First-principles data

(VO)2(SeO3)2·5H2O (C2/c) by HSE06 => calculated band gap E_g 3.80 eV
InCrTe2 (R-3m) by r2SCAN+rVV10 => In 5s electron count per atom (filled states) 1.6, band center ε_5s − E_F of occupied In states -4.43 eV, In 5p electron count per atom (filled states) 1.4, Cr 3d electron count per atom (filled states) 4.8, band center ε_3d − E_F of occupied Cr states -2.51 eV, Te 5s electron count per atom (filled states) 1.7
BaPb(CO3)2 (C2/c) by r2SCAN => shortest C–O distance 1.28 Å, shortest Pb–O distance 2.58 Å, shortest Ba–O distance 2.79 Å
Y2CSe (P6_3/mmc) by r2SCAN => Y 4d electron count per atom (filled states) 1.8, C 2p electron count per atom (filled states) 3.4, DOS-weighted average of E − E_VBM over occupied C 2p states -1.16 eV, Se 4p electron count per atom (filled states) 4.7, DOS-weighted average of E − E_VBM over occupied Se 4p states -3.19 eV
GaAu6Mn (C2/m) by r2SCAN => DOS at the Fermi level (SOC included) 0.30 per eV per atom
NiMg2Sc2 (I4/mmm) by r2SCAN => rigidity modulus 32.5 GPa, Young modulus 82.7 GPa, Poisson's coefficient ν 0.27, calculated density 3.26 g/cm³, bulk modulus B 57.7 GPa, universal anisotropy index A^U 1.8
CeSr3Na2O6 (C2/m) by r2SCAN => shortest Ce–O distance 2.29 Å, shortest Sr–O distance 2.46 Å, shortest Na–O distance 2.55 Å
CoZnMg14O16 (P4/mmm) by HSE06 => largest absolute integrated magnetization in any Co atomic sphere 2.61 μB
Hf2P (Pnnm) by r2SCAN => D(E_F) 0.51 per eV per atom
Fr2LiYbBr6 (Fm-3m) by r2SCAN+rVV10 => magnitude of the spin contribution to the ytterbium magnetic moment in the presence of SOC 0.72 μB
Ca5Cu2Ir2O12 (P1) by r2SCAN shifted to the HSE06 gap => calculated optical absorption onset relative to E_g 0.11 eV, direct absorption edge (α = 10 μm⁻¹) 2.14 eV, coefficient of direct absorption for 589 nm light 7.6 per μm, ideal solar cell efficiency η (thickness L = 0.5 μm, direct absorption) 26.1 %
InAuTe2 (Pccm) by r2SCAN with spin–orbit coupling => hole-band spin splitting 0.00 meV, linear-in-k valence-band spin-splitting parameter 0.00 eV Å, conduction band spin-splitting energy 0.00 meV, CB spin-splitting coefficient α 0.00 eV Å
La4SiSb (C2/c) by r2SCAN => formation energy from the elements -0.76 eV atom⁻¹
C4H12AuN (P4/nmm) by r2SCAN+rVV10 => volume 8.3 Å^3/atom [expt.: volume = 8.71 Å³/atom (93 K, diffraction)]
V3OF7 (C222_1) by r2SCAN+U => magnetic moment 0.55 μ_B/atom
MoCu3La4O12 (P2_1/m) by r2SCAN => bulk/shear modulus ratio 2.61, longitudinal sound velocity 5.53 km/s, transverse acoustic velocity 2.78 km/s, mean sound speed 3.12 km/s, Debye temp. 378 K, minimum phonon thermal conductivity 1.0 W m⁻¹ K⁻¹
YTb2K3O6 (C2/m) by r2SCAN => effective mass of electrons 0.68 m₀
Au2Ag3Mg3 (Pmmm) by r2SCAN => volume-normalized absorption cross section of a small nanosphere in water (400–700 nm) 17 μm²/μm³, volume-normalized absorption cross section of a small nanosphere in water (700–1350 nm) 1.5 μm²/μm³
Ca2Rh12Si7 (P-3) by r2SCAN => average Ca Bader charge 1.41 e, average Rh Bader charge -0.71 e, average Si Bader charge 0.82 e
TaPd5As (P4/mmm) by r2SCAN => As 4p electron count per atom (filled states) 3.6, band center ε_4p − E_F of occupied As states -4.86 eV
C10H10Br6N2O2U (P-1) by r2SCAN+rVV10 => principal component of the electric field gradient at the nitrogen site 1.74 ×10²¹ V/m², quadrupole asymmetry parameter for nitrogen 0.87, modulus of the nitrogen nuclear quadrupole coupling e²Qq/h 0.861 MHz, max. NQR freq. (N) 0.833 MHz, principal component of the electric field gradient at the uranium site 65.4 ×10²¹ V/m², quadrupole asymmetry parameter for uranium 0.09
Ir2La2Si (C2/c) by r2SCAN => average Bader volume per La atom 21.5 Å^3, average Bader volume per Ir atom 24.3 Å^3, average Bader volume per Si atom 17.1 Å^3
NiLa2Ge (P2_1/m) by r2SCAN => R at λ = 450 nm 48 %, R at λ = 550 nm 49 %, R at λ = 633 nm 47 %, R at λ = 650 nm 47 %
Zr3C2N (I4/mmm) by r2SCAN => D(E_F) 0.20 per eV per atom
Th4Ge3N2 (C2/m) by r2SCAN => Ge 4p electron count per atom (filled states) 2.9, band center ε_4p − E_F of occupied Ge states -1.72 eV, N 2p electron count per atom (filled states) 3.7, band center ε_2p − E_F of occupied N states -3.54 eV
ZnMgGeO4 (P4_122) by r2SCAN => m* of holes parallel to the (001) plane 1.6 m₀, m_h* (∥ c) 31 m₀
ZrEuRbF7 (Cmcm) by r2SCAN => Rb 4p electron count per atom (filled states) 6.0, DOS-weighted average of E − E_VBM over occupied Rb 4p states -13.52 eV, Eu 5d electron count per atom (filled states) 0.6, DOS-weighted average of E − E_VBM over occupied Eu 5d states -8.45 eV, Eu 4f electron count per atom (filled states) 6.9, DOS-weighted average of E − E_VBM over occupied Eu 4f states -0.10 eV
Cu2Rh2La3Ge4 (Immm) by r2SCAN => average imaginary part of the interband relative permittivity (800–2500 nm) 26
RuK3Rb2O6 (C2/m) by r2SCAN => effective mass of electrons 7.30 m₀
AlCaAtO6 (P-31c) by r2SCAN => distance to the convex hull 63 meV per atom, calculated density 5.34 g/cm³, ΔH_f (incl. SOC) -1.702 eV atom⁻¹
CrYb2Na3O6 (C2/m) by r2SCAN+U => formation energy from the elements -2.64 eV atom⁻¹
Ag2MgSrGe (Imm2) by r2SCAN => volume-normalized absorption cross section of a small nanosphere in water (400–700 nm) 19 μm²/μm³, volume-normalized absorption cross section of a small nanosphere in water (700–1350 nm) 6.4 μm²/μm³